Formula & Space group & Theory & Remark & Result & experiment \\
\hline
RuSi2 & Cmce & hybrid DFT (HSE06) & - & calculated VBM–CBM gap 1.12 eV & - \\
Hf3TaWSi3N & P-6c2 & DFT (r2SCAN) & - & calculated VBM–CBM gap 0.00 eV & - \\
LiLu$_{2}$AgO$_{4}$ & P$\bar{3}$m1 & hybrid DFT (HSE06) & - & calculated VBM–CBM gap 4.10 eV & - \\
Li$_{2}$BiSbO$_{6}$ (112) surface & Pnn2 & DFT (r2SCAN) & may be polar & E$_{surf}$ 1.20 J m-2 & - \\
Na$_{4}$Pt$_{6}$Ga$_{7}$ & Im$\bar{3}$m & DFT (r2SCAN) & - & D$_{calc}$ 9.83 g/cc; cohesive energy 3.90 eV atom⁻¹; total DOS at the Fermi energy 0.338 per eV per atom & - \\
orthorhombic chromium molybdate & - & DFT (r2SCAN) & - & bulk elastic modulus 44 GPa & Cr2Mo3O12 (monoclinic P2_1/a (alpha), P21/c): bulk modulus = 28.7 GPa (high-pressure synchrotron powder XRD) \\
LiSr$_{2}$Zn$_{2}$As$_{3}$ & P6$_{3}$/mmc & DD-RSH-CAM with spin-orbit coupling & - & calculated VBM–CBM gap 1.06 eV & - \\
Cs$_{2}$Cu$_{3}$Se$_{4}$ & Fmmm & DFT (r2SCAN) & - & shear modulus of elasticity 8 GPa; Young modulus 21 GPa & - \\
K2Pt2Zn3C6 & P-3m1 & r²SCAN+rVV10 & - & shear modulus of elasticity 39 GPa; Young modulus 101 GPa & - \\
Mo$_{2}$AlB$_{2}$ (110) surface & P4/mbm & DFT (r2SCAN) & - & E$_{surf}$ 2.86 J m-2 & - \\
Pr$_{2}$HfS$_{5}$ & Pnma & DFT (r2SCAN) & - & shear modulus of elasticity 43 GPa; Young modulus 110 GPa & - \\
CaLa2Cu2Be4 & Cmmm & DFT (r2SCAN) & - & shear modulus of elasticity 19 GPa; Young modulus 52 GPa & - \\